Ba₂(H₂PO₃)₂(C₂O₄) in C2/c
functional: r²SCAN+rVV10
cell volume per atom: 12.2 Å³/atom
expt.: volume 12.33 Å³/atom (120 K, diffraction)

Li₂Pb(OH)₆ in P2₁/c
functional: DFT (r2SCAN)
cell volume per atom: 8.9 Å³/atom

Y₂W₂O₇ in C2/m
functional: r²SCAN+U
cell volume per atom: 12.4 Å³/atom

Cs₂LaCu₃F₁₂ in R3̄m
functional: DFT (r2SCAN)
cell volume per atom: 15.7 Å³/atom